(1 1 1) antifluorite lithium selenide surface, film 6.9 angstroms in thickness by HSE06 → calculated smallest valence-to-conduction band gap at the same k-point 4.007 eV
3R-tantalum disulfide (space group R3m, rhombohedral), 2D sheet, 5 layers thick by PBE+D3(BJ) → ⟨dNN⟩ 2.469 angstrom, thickness d from the bottommost to the topmost atom 27.03 angstrom, mean layer spacing 5.970 angstrom
(11-20) PbSnSTe surface (space group R3m, rhombohedral), film 8.8 angstroms in thickness by r2SCAN → electron affinity (EA) 3.6 eV
TlInGeCl3I3 (space group R3m) by revPBE (remark: doubtful: the gap is so narrow that the bands may be inverted) → reciprocal of the direction-averaged inverse hole effective mass 1.151 m_0
chalcopyrite zinc silicon phosphide, neutral Si(Zn) defect, 32-atom simulation cell, with respect to the elemental phases by PBEsol (remark: doubtful: it includes the strain energy of another functional's geometry) → E_form 1.8 eV
PbCdSSe (space group P63mc) by LDA → calculated band gap 0.9 eV
RuNiSi2 (space group P21, monoclinic) by SevenNet-l3i5 (machine-learned potential) → volume 12 Å³ per atom
PbSb2O6-type CaSb2O6 (space group P-31m), N substituting for O, 2.08% N by HSE06+D4 → calculated width of the largest electronic gap close to EF 3.500 eV, calculated electronic gap between occupied and empty levels 3.500 eV, total spin magnetic moment of the cell 1 Bohr magnetons, maximum spin magnetic moment on a single atom 0.711 Bohr magnetons; vs lab value: undoped CaSb2O6 (layered structure, P-31m): band gap = 3.6 eV
lithium antimonide (Li3Sb) (space group Fm-3m, cubic), (1 1 0) slab, film 4.6 angstroms in thickness by PBEsol → electron affinity (EA) 2.9 eV; vs lab value: Li3Sb (hexagonal, P63/mmc): electron affinity = 2.9 eV (n-type photocathode)
SiMoN2H4 (space group Amm2, orthorhombic), 2D sheet, 1-layer by HSE06@PBE → VBM depth below vacuum 7.0 eV
Zn3In2S6 (space group P3m1), Al substituting for Zn (site 3 of 3), 1 in 9 by HSE06 → calculated electronic gap between occupied and empty levels 0.000 eV
ZrTaS4, 2D sheet by PW91 → electron work function 5.2 eV
BiSbTe3, 2D sheet by BLYP → VBM depth below vacuum 4.9 eV
Cd10SeSTe8 (space group Pm, monoclinic) by PBE (remark: doubtful: it relaxed to a cell whose proportions differ from the given one's by over 8%) → electron band mass 0.05 m_0
zinc sulfide (ZnS), (10-10)-oriented film, about 13 Å thick, with tellurium in place of the outermost sulfur by PBE → ⟨dNN⟩ 2.370 angstrom, thickness d from the bottommost to the topmost atom 12.47 angstrom, separation between a replacement atom and the closest atom in the rest of the thin film 2.517 angstrom
(0 0 1) FeNi4 surface (space group Immm, orthorhombic), film 6.1 angstroms in thickness by vdW-DF-cx → near-Fermi-level density of states (DOS, window half-width ≈ 0.2 eV) 1.729 states/eV per atom, spin polarisation of the electronic states near the Fermi level -71.91 %, maximum spin magnetic moment on a single atom 2.523 Bohr magnetons
Cd5Se2Te3 (space group Cm), neutral Te vacancy (site 2 of 3), 30-atom cell, from the pure elements by RPBE (remark: doubtful: it includes the strain energy of another functional's geometry) → E_form 2.1 eV
Sc7Cl10 (space group C2/m) by PBEsol → near-Fermi-level density of states (DOS, window half-width ≈ 0.4 eV) 0.562 states/eV per atom
SnGeS2 (space group Pmc21, orthorhombic), 2D sheet, 2 layers thick by PBE0@PBE (remark: doubtful) → VBM depth below vacuum 5.5 eV
(11-20) Li2TaNbO6 surface (space group R-3, rhombohedral), film 7.8 angstroms in thickness by WC → calculated band gap 2.6 eV
Mg6SeTe5 (space group P3m1, trigonal) by PBE+D3(BJ) (remark: doubtful: it includes the strain energy of another functional's geometry) → enthalpy of formation -0.8 eV per atom
beta-indium monoselenide, 2D sheet, 3 layers thick by HSE06@PBE → calculated band gap 1.3 eV; vs lab value: bulk InSe (P63/mmc): band gap = 1.34 eV (12 K, photoluminescence)
(0 0 1) ε-iron monosilicide surface (space group P213, cubic), film 6.7 angstroms in thickness by PBE (remark: doubtful) → specific surface energy 2.4 J/m2
Mg3CdO4 (space group Pm-3m, cubic) by MACE-MPA-0 (machine-learned potential) → ΘD (elastic) 607.5 K
Sc2BiFeO6 (space group R3, rhombohedral), Co(Fe) defect, 1 of 4 replaced by PBEsol → total spin magnetic moment of the cell 19 Bohr magnetons, maximum spin magnetic moment on a single atom 3.934 Bohr magnetons
WRuSi (space group P31m, trigonal), neutral V(Si) defect (9-fold site), 27-atom simulation cell, with respect to the elemental phases by rev-vdW-DF2 (remark: doubtful: it includes the strain energy of another functional's geometry) → E_form 2.7 eV
Zr3Sn (space group Fm-3m, cubic), neutral Sn(Zr) defect (next to 8 Zr), supercell of 32 atoms, under zirconium-rich conditions by PBEsol → E_form -0.8 eV
(11-20) NiAs-type nickel(II) telluride surface (space group P63/mmc, hexagonal), film 9.9 angstroms in thickness by r2SCAN → specific surface energy 0.5 J/m2
(0 1 0) NaAgCo2O4 surface (space group C2/m, monoclinic), film 7.2 angstroms in thickness by r2SCAN → calculated band gap 0.3 eV
Sr3Sn2O7 (space group Cmcm), Nb substituting for Sn, 1 in 4 by BLYP (remark: doubtful) → energy of substitution -4.3 eV
MnSe (space group P63/mmc), (10-10) surface, 13.1 Å film by PBEsol (remark: not the ground state) → electron work function 4.8 eV
(11-20) MnFe3 surface (space group P-6m2, hexagonal), film 3.7 angstroms in thickness by PBEsol (remark: doubtful) → ⟨dNN⟩ 2.230 angstrom, separation of the film's two opposite outermost atomic planes 2.252 angstrom, shortest interatomic distance 2.146 angstrom